formula & symmetry & system & lab value & functional & remark & result \\
\hline
RuInO4 & P2/c & (001) surface, 10.4 Å film & - & HSEsol & not the ground state & ionization potential 6.8 eV \\
Sr2ZnAl3 & Cm & Ca substituting for Sr (site 2 of 2), 1 in 8 & - & HSE06 & - & N(E) within ~0.4 eV of E$_F$ 0.357 states/eV per atom \\
Ti6C3N2 & C2/m & (110) surface, 13.0 Å film & - & r²SCAN & - & N(E) within ~0.2 eV of E$_F$ 0.438 states/eV per atom \\
Ni$_2$O$_5$P & Fddd, No. 70 & substitutional As on the P site (AsP), substituted fraction x = 1/4 & - & vdW-DF-cx & - & N(E) within ~0.4 eV of E$_F$ 0.293 states/eV per atom; total spin magnetic moment of the cell 0.003 μB; maximum site-projected spin moment 1.190 μB \\
Nb$_3$Se$_5$ & P1, No. 1 & substitutional Cl on the Se site (ClSe) (site 4 of 10), substituted fraction x = 1/30 & - & vdW-DF3-opt2 & doubtful: it includes the strain energy of another functional's geometry & ΔE$_{sub}$ 0.2 eV \\
Au$_5$Cu & P$\bar{6}$2m, No. 189 & neutral interstitial O atom (O$_{i}$), 36-atom cell, Cu-rich growth conditions & - & HSE06 & doubtful: it includes the strain energy of another functional's geometry & defect formation energy 1.5 eV \\
In$_2$La$_4$O & I4/mmm, No. 139 & - & - & HSE06 & - & N(E) within ~0.4 eV of E$_F$ 0.590 states/eV per atom \\
Co$_2$Te$_2$Y$_7$ & Imm2, No. 44 & substitutional P on the Te site (PTe) (8-fold site), substituted fraction x = 1/6 & - & HSE06 & - & ΔE$_{sub}$ 0.2 eV \\
NbVO5 & P21/m & (010) surface, 3.7 Å film & - & HSE06 & - & specific surface energy 0.5 J m-2 \\
Ba$_4$Ge$_9$Sn$_3$ & Cm, No. 8 & - & - & r²SCAN & doubtful: it includes the strain energy of another functional's geometry & enthalpy of formation -0.3 eV atom⁻¹ \\
AgGaZn$_2$ (110) surface & P4/mmm, No. 123 & slab thickness = 7.2 Å & - & LDA & - & N(E) within ~0.2 eV of E$_F$ 0.287 states/eV per atom \\
beta2-F$_6$Na$_2$Th (10$\bar{1}$0) surface & - & slab thickness = 20.7 Å & - & OFR2 & doubtful: it includes the strain energy of another functional's geometry & specific surface energy 0.3 J m-2 \\
CsRbS$_4$Sb$_2$ (100) surface & C2, No. 5 & slab thickness = 15.8 Å & - & HSE06 & - & specific surface energy 0.2 J m-2 \\
4Hb-S$_2$Ta & - & substitutional Rh on the Ta site (RhTa) (site 1 of 2), substituted fraction x = 1/12 & - & HSE06+D3(BJ) & doubtful: the cells may differ in a second way, such as a distortion that only some of them made, so their differences needn't come from the stated change & N(E) within ~0.4 eV of E$_F$ 0.354 states/eV per atom \\
BiIn$_3$Te$_6$ & P2$_1$/m, No. 11 & - & - & rVV10 & without LO-TO splitting & top zone-centre optical mode 170 1/cm \\
Nb$_2$S$_8$VW & Pmm2, No. 25 & neutral Nb vacancy (Vac$_{Nb}$) (site 2 of 2), supercell size: 24 atoms & - & HSE06+D3(BJ) & - & maximum site-projected spin moment 0.990 μB \\
Y4Sc3 & I4/mmm & - & - & PBEsol & without LO-TO splitting & top zone-centre optical mode 185 1/cm \\
cubic AlLaO$_3$ & Pm$\bar{3}$m, No. 221 & - & a = 3.812 Å (diffraction); AlLaO3 (pseudocubic perovskite, R-3c): density = 6.51 g/cm³ (single crystal, 298 K) & HSE06 & - & lattice parameter a 3.776 Å; mass per unit volume 6.596 g/cm3; nearest-neighbor distance averaged over all atoms 2.045 Å; mean La–neighbor distance (12 nearest neighbors) 2.670 Å \\
AlPt$_5$ & P4/mmm, No. 123 & - & - & MACE-MPA-0 (machine-learned potential) & - & volume 15 A^3/atom \\
Sr2Ca2Zn3 & R-3m & (0001) surface, 8.8 Å film & - & HSE12 & - & work function 2.4 eV \\
AlB$_4$InN$_6$ & P3m1, No. 156 & substitutional Ge on the B site (GeB) (site 1 of 4), with 8.33% germanium & - & HSE06 & - & theoretical largest gap near E$_F$ 0.844 eV; theoretical highest occupied to lowest unoccupied eigenvalue gap 0.000 eV \\
Cu2Sb-type AlGeMn & P4/nmm, No. 129 & substitutional As on the Al site (AsAl), substituted fraction x = 1/8 & - & HSE06 & - & N(E) within ~0.4 eV of E$_F$ 0.333 states/eV per atom; spin polarization near E$_F$ -26.04 %; total spin magnetic moment of the cell 26.5 μB; maximum site-projected spin moment 3.608 μB \\
Ir$_2$Rh (0001) surface & P$\bar{3}$m1, No. 164 & slab thickness = 13.2 Å & - & TM & doubtful: it includes the strain energy of another functional's geometry & specific surface energy 2.9 J m-2 \\
BaF$_5$Y & C2/c, No. 15 & - & - & HSE06 & - & lattice parameter a 4.424 Å; cell length b 16.22 Å; c-axis length 5.909 Å \\